Calculations on orthorhombic Bi2WO6 in Aea2 ((001) biaxial strain, ε∥ = -4.5%, ε⊥ = 0) with GAM (remark: doubtful) yield an orientationally averaged effective hole mass (harmonic average) of 2.910 m_e. Calculations on monoclinic CoFe3N4 in Pc with vdW-DF2 yield a near-Fermi-level density of states (DOS, window half-width ≈ 0.4 eV) of 0.601 states/eV per atom. Calculations on tetragonal BaZnO2 in P4/nmm with DFT (r2SCAN) yield an atomic volume of 15 A^3/atom. In the lab, BaZnO2 (P3121) shows a volume of 16.84 Å³/atom (diffraction). With r2SCAN+D3(BJ), we obtain for monoclinic C7H3F2Bi in P2_1/m an average distance from the Bi site to the atoms in its nearest-neighbour shell of 2.159 Å. With WC, we obtain for monoclinic Sr2P2O2Se3 in C2/m a calculated min. direct gap of 0.955 eV. With DFT (r2SCAN), we obtain for orthorhombic MnFe3Co3Pt in Pmm2 (+2.4% biaxial strain parallel to (010)) a near-Fermi-level density of states (DOS, window half-width ≈ 0.2 eV) of 0.586 states/eV per atom, a spin polarization near the Fermi level of -54.51 %, a max. atomic spin moment ms of 3.471 Bohr magnetons, an energy difference ΔE with respect to the unstrained lattice of 15.50 meV atom⁻¹ and an average in-plane stress (tensile positive) of 7.610 GPa. Calculations on monoclinic GdYO4 in Cm with DFT-PBEsol yield a density of 6.664 g cm⁻³, a mean nearest-neighbour (NN) spacing of 1.993 Å, a lattice parameter a of 6.562 Å, a b lattice parameter of 3.826 Å, a c lattice constant of 6.209 Å and a β (conventional cell) of 97.45 deg. Calculations on tetragonal BeMg3S4 in I-42m with DFT (r2SCAN) yield a calculated E_gap of 4.0 eV. With DFT (r2SCAN), we obtain for Rh6NiCu in C2/m a net magnetization of 0.3 Bohr magnetons per atom. With SevenNet-0 (machine-learned potential), we obtain for rhombohedral AlAgF6 in R-3 a second-order elastic constant C44 of 34.58 GPa, a Hill-averaged Poisson ratio of 0.223, a polycrystalline P-wave velocity of 3.950 km/s, a speed of sound (shear waves, polycrystal) of 2.358 km/s and a Debye temperature (elastic) of 328.1 K. Calculations on cubic TaIrGe in P-43m with DFT-PBEsol yield a calculated E_gap of 0.0 eV. Experimentally, TaIrGe (cubic half-Heusler (LiAlSi-type), F-43m) has a band gap of 1.64 eV (ceramic, 300 K, UV-vis diffuse reflectance). With hybrid DFT (HSE06), we obtain for monoclinic Sr2ZnNSb in P2_1/m a calculated E_gap of 1.0 eV. Calculations on tetragonal K3OsS4 in I4/mmm (in the Rb3OsS4 lattice) with hybrid DFT (HSE06) yield a max. atomic spin moment ms of 0.852 Bohr magnetons. Calculations on monoclinic Cu3Rh2PtNi2 in Cm with PET-OMat-S (machine-learned potential) yield a GH of 76.59 GPa, a VRH Young's modulus of 202.1 GPa, a Hill-averaged Poisson ratio of 0.319, a polycrystalline P-wave velocity of 4.997 km/s, a speed of sound (shear waves, polycrystal) of 2.576 km/s and a Debye temperature (elastic) of 367.6 K. With DFT (r2SCAN), we obtain for tetragonal AgScSe2 in P4_2/m an electron band mass of 1.28 m_e. Calculations on monoclinic C6H8Cl2N2Ni in P2/c (3 GPa) with r2SCAN+rVV10 yield a calculated E_gap of 1.1 eV. With hybrid DFT (HSE06), we obtain for trigonal SrMg5P4 in P-3m1 (shear strain of +2.25% between the [11-20] and [0001] directions) a mean nearest-neighbour (NN) spacing of 2.629 Å, a shortest P–X distance (X in the first shell) of 2.547 Å and a d_max from P to its first coordination shell of 2.918 Å. With hybrid DFT (HSE06), we obtain for Sr2TaNO3 in Immm (at 2 GPa) a calculated E_gap of 1.8 eV. With DFT-PBEsol, we obtain for PtRhNiAl3 in P4mm a lowest Γ-point phonon frequency excluding acoustic modes (imaginary reported as negative) of 81.23 cm⁻¹. With PET-OMat-S (machine-learned potential), we obtain for tetragonal BeHg4Te5 in I-4 (+1.6% biaxial strain parallel to (001)) an energy difference ΔE with respect to the unstrained lattice of 2.117 meV atom⁻¹ and an average in-plane stress (tensile positive) of 0.632 GPa. With DFT (LDA), we obtain for Cs2NaVI6 in P-3m1 an atomic volume of 37 A^3/atom. With DFT-PBEsol, we obtain for Pb2Hg2S3Te in Pmmm an atomic volume of 25 A^3/atom. Calculations on C5H9NO3S in P1 with SCAN (remark: doubtful: it includes the strain energy of another functional's geometry) yield an E_f of -0.5 eV atom⁻¹. Calculations on CrB-type MnB (+1.6% biaxial strain parallel to (010)) with PBEsol+DMFT yield a largest paramagnetic-state d-shell local moment at long times of 1.189 Bohr magnetons, a largest instantaneous d-electron local moment of 2.200 Bohr magnetons and a quasiparticle mass renormalisation of 2.991. With DFT (r2SCAN), we obtain for tetragonal La2Pt3ZnSn4 in P-4m2 (-1.5% biaxial strain parallel to (001)) a strain component in the direction normal to (001) of 2.402 %. Calculations on cubic Ba2CdWO6 in Fm-3m (in the Ba2MnWO6 lattice) with DFT-PBEsol (remark: without LO-TO splitting) yield a highest optical phonon frequency at Γ of 907 cm⁻¹. As measured, unstrained Ba2CdWO6 (Fm-3m) has a highest zone-centre phonon of 845 cm⁻¹ (powder, Raman). With DFT (r2SCAN), we obtain for rhombohedral Cd7STe6 in R3m an atomic volume of 34 A^3/atom. Calculations on trigonal In4Ga2Te3Se3 in P3m1 with HSE06+D3 yield an atomic volume of 31 A^3/atom. With LAK, we obtain for CaLaIr3Rh in R-3m (remark: doubtful: it includes the strain energy of another functional's geometry) an E_f of -0.7 eV atom⁻¹. Calculations on Zr2Te in Cmcm (+3% biaxial strain in the (010) plane, other dimensions held) with hybrid DFT (HSE06) yield a calculated E_gap of 0.0 eV. Calculations on CdH12TeO9 in R3 with DFT-PBEsol yield a GH of 15.77 GPa, a VRH Young's modulus of 41.76 GPa, a second-order elastic constant C11 of 75.77 GPa, a second-order elastic constant C12 of 39.54 GPa and a second-order elastic constant C13 of 19.41 GPa. Calculations on monoclinic HfV2SnS8 in P2/m ((001)-layered antiferromagnetic order) with rev-vdW-DF2 (remark: doubtful: it includes the strain energy of another functional's geometry) yield a total energy referenced to the ferromagnetically initialised calculation of 6.76 meV per V atom.